Calculated properties

At the r²SCAN level, rhombohedral PbTa2V2O11 (R-3m, no. 166) shows an atomic volume of 15.1 Å³/atom.

At the r2SCAN+rVV10 level, trigonal SrCl2·6H2O (P321, no. 150) shows an atomic volume of 10.3 Å³/atom. As measured, SrCl2·6H2O (P321) has a volume of 10.78 Å³/atom (diffraction).